Computed values

Formula	Symmetry	Case	Theory	Remark	Result	lab value
In<sub>5</sub>GaSe<sub>6</sub>	-	ultrathin sheet, +3% biaxial strain in its plane	GGA-PBEsol	-	theoretical direct gap E<sub>g</sub>,dir 1.246 eV	-
CdSeO<sub>3</sub>	Pnma	-	GGA-PBEsol	-	volume per atom 11.8 Å3/atom	volume 13.43 Å³/atom (298 K, diffraction)
SnGeBi4Te8	-	sheet, +1% uniaxial strain in its plane, at right angles to a shortest lattice vector	HSEsol	-	theoretical direct gap E<sub>g</sub>,dir 0.682 eV	-
Cd<sub>2</sub>InAl<sub>3</sub>O<sub>8</sub>	Cm	-	PW91	-	theoretical direct gap E<sub>g</sub>,dir 1.230 eV	-
FeV<sub>2</sub>C<sub>2</sub>	Pnnm	-	GGA-PBE	-	volume per atom 9.0 Å3/atom	-
TiO<sub>2</sub>-II	Pbcn	-	SevenNet-0 (machine-learned potential)	-	volume per atom 10.5 Å3/atom	TiO2 (P42/mnm): volume 10.39 Å³/atom (300 K, diffraction)
MgZn<sub>2</sub>O<sub>3</sub>	Cm	Cm order with 44% unlike pairs	GGA-PBE	-	theoretical direct gap E<sub>g</sub>,dir 1.408 eV	MgZn2O3 (alloy, P63mc): band gap 3.99 eV (film, optical transmission)
Hf<sub>3</sub>Mo<sub>2</sub>CrN<sub>6</sub>	P3m1	-2% uniaxial strain along [11-20]	GGA-PBEsol	not the ground state	mean lateral strain ε<sub>lat</sub> 0.424 %	-